- orthorhombic Ge$_4$NiPt$_3$Ti$_4$ [#38]: DFT-HSE06 calculated widest band gap in the vicinity of the Fermi level 1.111 eV, calculated HOMO-LUMO energy gap ΔE$_{HL}$ 1.111 eV
- tetragonal Sb$_2$Sc$_3$Zr [#115], neutral Sc-on-Zr antisite, 24-atom supercell, referenced to the pure elements: DFT-PBEsol formation energy E$_f$ -0.25 eV
- CuBS2 [I-42d], Zn substituting for Cu, 1 in 10: DFT-HSE06 calculated widest band gap in the vicinity of the Fermi level 2.611 eV, calculated HOMO-LUMO energy gap ΔE$_{HL}$ 0.000 eV [expt.: undoped CuBS2 (I-42d): band gap 3.61 eV (powder, UV-Vis diffuse reflectance)]
- trigonal Ag$_2$LiPt$_9$ [#164]: DFT-PBEsol N(E) within ~0.4 eV of E$_F$ 0.784 states/eV per atom, excess enthalpy over a mechanical mixture of Pm-3m Pt$_3$Ag and Pm-3m Pt$_3$Li 11.99 meV/atom
- rhombohedral CHf$_2$Zn(11-20) surface [#166], d$_{slab}$ = 4.9 Å: DFT-r2SCAN surface energy γ 2.46 J m⁻²
- rhombohedral Ag$_3$KSSe$_3$Zr [#160]: DFT-HSE06 atomic volume 29.8 A^3/atom
- orthorhombic AuBaMg$_2$(001) surface [#63], d$_{slab}$ = 12.6 Å: r2SCAN+SOC electron work function 3.15 eV
- Co4PtNi3 [Pmma], neutral Pt-on-Co antisite (site 1 of 2), 32-atom cell: DFT-PBEsol N(E) within ~0.4 eV of E$_F$ 1.143 states/eV per atom, spin polarization near E$_F$ -65.66 %, net magnetic moment of the simulation cell (spin only) 35.75 μB, largest local magnetic moment (spin contribution) 1.765 μB